[HSE06 hybrid DFT] CdCl2-type cobalt dichloride, 2D sheet, 2-layer stack: net moment = 1.00 μB per atom
[WC] manganese diiodide [P-3m1], 2D sheet, 3-layer stack (remark: not the ground state): net moment = 1.67 μB per atom
[DFT (PBE)] Mn2CoNi [P4/mmm], (110) surface, 4.0 Å film: net moment = 2.16 μB per atom
[AM05+U] ilmenite NiTiO3 [R-3]: net moment = 0.40 μB per atom [experimental value: saturation moment per atom 0.446 μB (in a saturating field, 1.5 K, pulsed-field magnetisation)]
[r2SCAN meta-GGA] Fe6AlAsN2 (100) surface [I-42m], 7.8 Å thick film: net moment = 1.36 μB per atom
[DFT (PBE)] Fe3Co2Ni (110) surface [P4/mmm], 8.1 Å thick film: net moment = 2.09 μB per atom
[revTPSS] CoCu [P4/mmm]: net moment = 0.87 μB per atom
[revPBE] CoCu2 (0001) surface [P-3m1], 6.3 Å thick film: net moment = 0.55 μB per atom
[DFT (PBE)] CoFe [Cmmm]: net moment = 2.21 μB per atom [experimental value: CoFe (Pm-3m): saturation moment per atom 2.42 μB (ordered alloy)]
[r²SCAN+rVV10] 1T-vanadium(IV) telluride [P-3m1]: net moment = 0.43 μB per atom
[DFT (PBEsol)] CoAg2Cu [P4mm], (110) surface, 5.8 Å film: net moment = 0.44 μB per atom
[DFT (PBEsol)] CrRuCuIn (110) surface [P4mm], 4.5 Å thick film (remark: not the ground state; doubtful): net moment = 0.54 μB per atom